Formula & Space group & System & Functional & Atomic volume [A^3/atom] & experiment \\
\hline
rhombohedral GeSc2Te4 & R-3m & +0.5% biaxial strain in the (0001) plane & DFT (LDA) & 27.7 & - \\
tetragonal Y3Au2In & P4/mmm & +2% biaxial strain in the (100) plane & vdW-DF-cx & 23.9 & - \\
monoclinic Zr2CoSi2 & C2/m & - & GAM & 15.2 & - \\
ScHfRuCu & F-43m & - & DFT-r2SCAN & 16.7 & - \\
trigonal Hf2NbC3 & P-3m1 & +0.8% uniaxial strain along [0001] & MACE-MPA-0 (machine-learned potential) & 12.2 & - \\
monoclinic Na2InAlSe2S2 & C2 & - & PET-OMAD-S (machine-learned potential) & 25.8 & - \\
wurtzite BN & - & -2.4% uniaxial strain along [1-100] & BLYP & 6.0 & unstrained BN (F-43m): volume = 5.91 Å³/atom (diffraction) \\
trigonal GaAl3N2As2 & P3m1 & - & DFT (LDA) & 15.9 & - \\
trigonal CaMg2Sb2 & P-3m1 & at 2 GPa & DFT (LDA) & 25.7 & CaMg2Sb2 (P-3m1) at ambient pressure: volume = 28.51 Å³/atom (diffraction) \\
tetragonal HfIr2In & P4/mmm & - & TPSS & 16.9 & - \\
trigonal In3NAs2 & P3m1 & - & PBEsol+D3(BJ) & 22.8 & - \\
rhombohedral Mg3CdSe4 & R-3m & - & PET-OMAD-S (machine-learned potential) & 20.8 & - \\
tetragonal KRbSr2Bi2 & P4mm & - & DFT-HSE06 & 47.3 & - \\
tetragonal La2PtZnN & P4/mmm & - & MS-B86bl & 20.7 & - \\
tetragonal Rh5Ni & P4/mmm & at 4 GPa & SG4 & 12.8 & - \\
Ti3Ir2Pt & P4/mmm & -2.4% biaxial strain in the (001) plane & HISS+SOC & 14.4 & - \\
Pb3Zn2S2Se3 & R3m & - & DFT-r2SCAN & 25.4 & - \\
tetragonal GaAl4N5 & I-4 & at 5 GPa & DFT-r2SCAN & 10.4 & - \\
tetragonal In2AlBN4 & I-4 & -1% uniaxial strain along [110] & DFT-r2SCAN & 11.1 & - \\
trigonal InGa4BAs6 & P3m1 & - & DFT-PBEsol & 22.0 & - \\
monoclinic BaSrMo2O8 & Pm & - & DFT-HSE06 & 16.7 & - \\
hexagonal Cu3P & P6_3/mmc & - & DFT (LDA) & 11.9 & Cu3P (P63cm): volume = 12.61 Å³/atom (diffraction) \\
β-W-type Nb3In & - & at 12 GPa & DFT-r2SCAN & 17.5 & Nb3In (Pm-3n) at ambient pressure: volume = 18.64 Å³/atom (diffraction) \\
monoclinic MgPb2SnSe4 & C2/m & at 3 GPa & DFT-r2SCAN & 25.5 & - \\